Computed values

Compound	Symmetry	System	Theory	Remark	Result	lab value
HfRu3B	#221	-	HISS+SOC	without LO-TO splitting	highest zone-center phonon frequency 667 cm⁻¹	-
Rb2AuCl	#166	-	SevenNet-l3i5 (machine-learned potential)	-	volume 40 Å³ per atom	-
BaAs2B2O7	R32	-	r²SCAN	-	bulk modulus 95 GPa	-
ordered SrS0.5Se0.5	#160	-	HSE	-	lattice constant a 4.272 Å; lattice constant c 22.31 Å; density 4.045 g/cm³; mean distance to the nearest neighbour 3.056 Å	-
LiAlSe2	#122	-	AM05	-	volume 23 Å³ per atom	-
V5MoN6	#189	-	PET-OMat-S (machine-learned potential)	-	lowest optical phonon at the zone centre (negative if imaginary) 267.8 cm⁻¹	-
Fe6IrRh2Au3	#12	-	r²SCAN	-	mean distance from Rh to its 12 nearest neighbours 2.735 Å; mean distance from Ir to its 12 nearest neighbours 2.690 Å	-
Ag4CuIn	P3m1	-	GGA-PBEsol	-	formation energy 0.1 eV per atom	-
NaSrHgBi	#216	-	SevenNet-0 (machine-learned potential)	without LO-TO splitting	highest zone-center phonon frequency 109 cm⁻¹	-
Cs2AlVTe4	#5	-	HSE	-	largest spin moment on one atom 2.069 μB; energy of mixing from CsVTe2 and CsAlTe2 in the C2/c structure -19.73 meV/atom	-
Co2P2O7	C2/m	-	r²SCANh	-	volume 11 Å³ per atom	volume 11.36 Å³/atom (298 K, diffraction)
Hf2ZrSe5Te	#8	-	rVV10	-	formation energy -1.2 eV per atom	-
La2AlCd	#123	lattice parameters set to La2InCd values	PET-OMat-S (machine-learned potential)	-	lowest optical phonon at the zone centre (negative if imaginary) 69.08 cm⁻¹	-
Li2NiO2	#164	-	BLYP	-	largest spin moment on one atom 1.531 μB	-
TiRuSi	#189	-	r²SCAN	-	volume 14 Å³ per atom	TiRuSi (Ima2): volume 14.16 Å³/atom (diffraction)
Ti3SO5	#157	-	DD-PBE0	-	calculated band gap 3.6 eV	-